As measured, Sb2Se3 (Pnma) has a volume of 27.09 Å³/atom (diffraction).
Q: What does rev-vdW-DF2 give for rhombohedral Sb₂Se₃ (R3̄m)?
A: The atomic volume is 27 Å^3/atom.

Experiment gives InVO4 (Cmcm) a volume of 13.53 Å³/atom (diffraction).
Task: estimate the r2SCAN meta-GGA result for indium vanadium oxide (InVO₄) (I4₁/amd).
Answer: atomic volume 12 Å^3/atom

Q: What does r2SCAN meta-GGA give for intermetallic W₃₁In (Fm3̄m)?
A: The atomic volume is 16 Å^3/atom.

Task: estimate the r2SCAN meta-GGA result for Sr₄Nb₄O₁₁N (P4/m) (non-spin-polarized).
Answer: atomic volume 13 Å^3/atom

Q: What does r2SCAN meta-GGA give for intermetallic TcFe₃Al₂ (Cmmm)?
A: The atomic volume is 13 Å^3/atom.

Task: estimate the r²SCAN+rVV10 result for K2CdSnO4 (Pmn21).
Answer: atomic volume 19 Å^3/atom

Task: estimate the optB86b-vdW result for bismuth magnesium telluride (Bi₄MgTe₇) (P3̄m1).
Answer: atomic volume 33 Å^3/atom

Task: estimate the r2SCAN meta-GGA result for plutonium magnesium antimonide (PuMgSb₂) (P4/nmm).
Answer: atomic volume 27 Å^3/atom

In the lab, Cs2SiP2 (Ibam) shows a volume of 32.66 Å³/atom (diffraction).
Task: estimate the HSE06 hybrid DFT result for Cs₂SiP₂ (Ibam).
Answer: atomic volume 34 Å^3/atom

Q: What does r2SCAN meta-GGA give for chromium aluminum carbide (Cr₃AlC₂) (P6₃/mmc)?
A: The atomic volume is 11 Å^3/atom.

Q: What does HSE06+D3 give for ordered MoSe₀.₅S₁.₅ (P3m1)?
A: The atomic volume is 17 Å^3/atom.

When SrZnF4 (I41/a) is measured, the volume is 14.42 Å³/atom (diffraction).
Q: What does r²SCAN+rVV10 give for scheelite-type SrZnF₄?
A: The atomic volume is 14 Å^3/atom.

Q: What does r2SCAN meta-GGA give for titanium sulfide (Ti₅S₈) (C2/m)?
A: The atomic volume is 18 Å^3/atom.

Task: estimate the r2SCAN meta-GGA result for Lu₁₁Y₁₂ZrO₂₆(O₂)₁₁ (P1).
Answer: atomic volume 12 Å^3/atom

Q: What does r²SCAN+rVV10 give for hafnium titanium oxide (HfTi₂O₆) (C2/m)?
A: The atomic volume is 11 Å^3/atom.

Task: estimate the r²SCANh result for Cu₈In₇SbSe₈S₈ (P1) (non-spin-polarized).
Answer: atomic volume 23 Å^3/atom